GGA-PBEsol predicts that InCrFBrCl (space group Pmm2, no. 25) (periodic 2/2 multilayer) has a heat of formation of -1.19 eV per atom.
SCAN gives Cu2InAlS2Se2 (space group P1, no. 1) (remark: doubtful: it includes the strain energy of another functional's geometry) a heat of formation of -0.70 eV per atom.
GGA-PBEsol predicts that Cu4Ge2Se3S3 (space group Pmm2, no. 25) (periodic 2/2 multilayer) has a heat of formation of -0.29 eV per atom.
r²SCAN predicts that CdSiO3 (space group Pm-3m, no. 221) has a heat of formation of -2.04 eV per atom. In the lab, CdSiO3 (monoclinic, P21/c) shows a formation enthalpy of -1189 kJ/mol (298 K).
LDA gives Lu2H2ClI3 (space group P3m1, no. 156) a heat of formation of -1.57 eV per atom.
BEEF-vdW predicts that intermetallic InAu2Bi (space group Amm2, no. 38) has a heat of formation of -0.10 eV per atom.
LDA gives Pt2Ge2TeSe (space group P21, no. 4) (periodic 2/2 multilayer) (remark: doubtful: it includes the strain energy of another functional's geometry) a heat of formation of -0.50 eV per atom.
optPBE-vdW gives intermetallic AuAlZn (space group P4/mmm, no. 123) (periodic 4/4 multilayer) a heat of formation of -0.30 eV per atom.
RPA@r²SCAN predicts that Cu3Au-type Pd3Sn has a heat of formation of -0.56 eV per atom.
r²SCAN-L predicts that YCoFeSiGe (space group P-4m2) (1 + 1 superlattice) (remark: doubtful: it includes the strain energy of another functional's geometry) has a heat of formation of -0.59 eV per atom.
r²SCAN-L predicts that intermetallic Fe2Ni5Pd5 (space group Pmmm, no. 47) (periodic 1/1 multilayer) (remark: doubtful: it includes the strain energy of another functional's geometry) has a heat of formation of -0.02 eV per atom.
MACE-MPA-0 (machine-learned potential) predicts that dysprosium hydride (DyH3) (space group P63/mmc, no. 194) has a heat of formation of -0.68 eV per atom.
LDA gives CuBSeS (space group I212121, no. 24) (periodic 1/1 multilayer) a heat of formation of -0.31 eV per atom.
HSE06 predicts that potassium scandium indium oxide (K2ScInO4) (space group P-3m1, no. 164) (periodic 1/1 multilayer) has a heat of formation of -2.26 eV per atom.
HSE06 gives CsCl-type MgY a heat of formation of -0.15 eV per atom. In the lab, MgY (Pm-3m) shows a formation enthalpy of -25.3 kJ/mol (by calorimetry).
PET-OMAD-S (machine-learned potential) gives Cs2BaSrSb2 (space group Pccm) (1 + 1 superlattice) a heat of formation of -0.79 eV per atom.